DFT-HSE06 run on KBi2Cl7 [P1, #1] finished: calculated bandgap energy = 3.68 eV
DFT-HSE06 run on LiBe2(BO3)Cl2 [R3, #146] finished: calculated bandgap energy = 6.36 eV
r²SCAN+rVV10 run on BaH2BO3(OH) [P21, #4] finished: calculated bandgap energy = 5.91 eV
DFT-r2SCAN run on Hg2Cd [I4/mmm, #139] finished: calculated bandgap energy = 0.00 eV
DFT-HSE06 run on Tl2InBr3 [Cmcm, #63] finished: calculated bandgap energy = 2.31 eV
HSEsol run on SrZrN2 [R-3m] finished: calculated bandgap energy = 1.05 eV
DFT-r2SCAN run on RbTaN2 [I-42d] finished: calculated bandgap energy = 2.81 eV; vs lab value: RbTaN2 (Pbca): band gap 2.5 eV (powder, diffuse reflectance)
r²SCAN+rVV10 run on iron diindium tetraselenide (FeIn2Se4) [R3m, #160] finished: calculated bandgap energy = 0.00 eV
r²SCAN+U run on Ra2GdWO6 [Cmc21] finished: calculated bandgap energy = 1.30 eV
DFT-HSE06 run on BaIClF [I4/mmm, #139] finished: calculated bandgap energy = 2.25 eV
DFT-r2SCAN run on Ag(OH)F [Cc, #9] finished: calculated bandgap energy = 0.52 eV
DFT-r2SCAN run on MnScZrF9 [P3m1, #156] finished: calculated bandgap energy = 3.11 eV
r²SCAN+U+rVV10 run on manganese dibromide (MnBr2) [P-3m1, #164] finished: calculated bandgap energy = 3.16 eV
DFT-r2SCAN run on V6ReIr [Pm-3, #200] finished: calculated bandgap energy = 0.00 eV
DFT-r2SCAN run on Tl5BiO4 [P-1, #2], spin polarisation off finished: calculated bandgap energy = 1.15 eV
DFT-r2SCAN run on LiMn2O3 [Immm, #71] finished: calculated bandgap energy = 0.00 eV
DD-r²SCANH with spin-orbit coupling run on La(CN2)Cl [Pnma, #62] finished: calculated bandgap energy = 5.51 eV
DFT-PBEsol run on Mn3B10 [C2/m] finished: calculated bandgap energy = 0.00 eV
DFT-PBE run on vanadium(III) oxyfluoride (VOF) [P42/m, #84] finished: calculated bandgap energy = 0.00 eV
DFT-r2SCAN run on PaPtGa [F-43m, #216] finished: calculated bandgap energy = 0.00 eV
r²SCANh run on Ba3InO4Cl [P-43m, #215] finished: calculated bandgap energy = 3.88 eV
DFT-HSE06 run on HgBO2 [P-1, #2] finished: calculated bandgap energy = 3.54 eV
DFT-r2SCAN run on rock salt ytterbium(II) oxide finished: calculated bandgap energy = 0.00 eV; vs lab value: YbO (Fm-3m): band gap 0.25 eV (film, optical absorption)
DD-r²SCANH with spin-orbit coupling run on Sr2CuO2I [R-3m, #166] finished: calculated bandgap energy = 4.71 eV
DFT-r2SCAN run on CaPt3Ge2 [P6/mmm] finished: calculated bandgap energy = 0.00 eV
DFT-HSE06 run on I2O5 [P21/c] finished: calculated bandgap energy = 4.03 eV
DFT-HSE06 run on dilithium nickel tetrafluoride (Li2NiF4) [Imma, #74] finished: calculated bandgap energy = 6.36 eV
DFT-HSE06 run on La4O4S3 [Amm2, #38] finished: calculated bandgap energy = 3.34 eV
DFT-r2SCAN run on Y2RuZn3 [P21/m, #11] finished: calculated bandgap energy = 0.00 eV
r²SCAN+rVV10 run on YBiV2O8 [I-4] finished: calculated bandgap energy = 2.71 eV; vs lab value: Bi0.5Y0.5VO4 (alloy, I41/amd): band gap 2.7 eV (diffuse reflectance onset)
DFT-HSE06 run on RbBiS2 [P63/mmc] finished: calculated bandgap energy = 1.75 eV; vs lab value: RbBiS2 (R-3m): band gap 1.36 eV (300 K, thermal gap)
GW (G₀W₀@HSE06) run on Rb2LiVS4 [Fddd] finished: calculated bandgap energy = 3.46 eV